Calculated properties

Within DFT (r2SCAN), H2·H2O [P41212] is found to have an E_f of -0.6 eV atom⁻¹.
PdZrS2 [P3m1, trigonal] was studied in DFT (r2SCAN), where its calculated bandgap equals 0.7 eV.
Within r²SCAN+D4, C2H6O4N2S [C2] (no spin) is found to have a ρ_calc of 1.71 g/cc.
romanechite-type Na2Mn5O10 was studied in r²SCAN+U, where its E_f equals -2.0 eV atom⁻¹.
Within r²SCAN+U, Co3PdF12 [P-1] is found to have a highest magnetic moment on any atom of 3.10 μB, a spontaneous magnetization of 0.18 T and a FM stabilisation energy against the most favourable competing order of -75 meV per magnetic atom.
Ca2Pt9Cu2B4 [P6/mmm, hexagonal] was studied in DFT (PBE), where its cell volume per atom equals 16 Å3/atom.
Bi2HgSe4 [C2/m, monoclinic] was studied in r²SCAN+rVV10, where its cell volume per atom equals 30 Å3/atom.
Within r²SCAN+rVV10, Tl4BiO2F3 [P4/nmm, tetragonal] is found to have a magnetic moment of 0.0 μB per atom.
SrSnN2 [Pbca, orthorhombic] was studied in DFT (r2SCAN), where its ρ_calc equals 5.68 g/cc, its energy relative to competing phases equals 17 meV/atom and its cohesive energy Ec equals 4.13 eV atom⁻¹.
NiPt3O6 [Cmmm, orthorhombic] was studied in hybrid DFT (HSE06), where its calculated direct band gap equals 1.12 eV.
CeLuPaO6 [Cmcm, orthorhombic] was studied in r²SCAN+U, where its tensile modulus equals 229 GPa.
Within DFT (r2SCAN), lithium metaarsenate (LiAsO3) [R3c, rhombohedral] (NSP calculation) is found to have an E_f of -1.6 eV atom⁻¹.
Within PBE0, Co2O(PO4) [C2/c] is found to have a calculated bandgap of 3.1 eV.
CoFeO(AsO4) [C2/c] was studied in hybrid DFT (HSE06), where its cell volume per atom equals 12 Å3/atom.
Within DFT (r2SCAN), Mn6FeRu [R-3m] is found to have a magnetic moment of 1.2 μB per atom.
Within r²SCAN+rVV10, vacancy-ordered double perovskite rubidium hexabromotitanate(IV) is found to have a magnetic moment of 0.0 μB per atom.
Within r²SCAN+U, manganese molybdate (MnMoO4) [F-43m, cubic] is found to have a magnetic moment of 0.0 μB per atom.
Cs2Tl7I9 [Fmm2, orthorhombic] was studied in DFT (PBE), where its cell volume per atom equals 74 Å3/atom.
Within DFT (r2SCAN), YRhSn [Pnma, orthorhombic] is found to have an E_f of -0.9 eV atom⁻¹.
Within DFT (r2SCAN), TlBaLaWO6 [F-43m, cubic] is found to have a magnetic moment of 0.0 μB per atom.
cubic barium zirconate was studied in hybrid DFT (HSE06), where its cell volume per atom equals 15 Å3/atom. In the lab, it shows a volume of 14.73 Å³/atom (diffraction).
Within DFT (r2SCAN), PtBS3 [R-3, rhombohedral] is found to have a cell volume per atom of 18 Å3/atom.
Ta3Fe3B2C [P-62m] was studied in DFT (PBE), where its ρ_calc equals 12.72 g/cc, its energy relative to competing phases equals 92 meV/atom, its cohesive energy Ec equals 7.08 eV atom⁻¹ and its D(EF) equals 0.64 per eV per atom.
Ba2PaMoO6 [Fm-3m, cubic] was studied in r²SCAN+U, where its highest magnetic moment on any atom equals 1.69 μB, its spontaneous magnetization equals 0.00 T and its FM stabilisation energy against the most favourable competing order equals -21 meV per magnetic atom.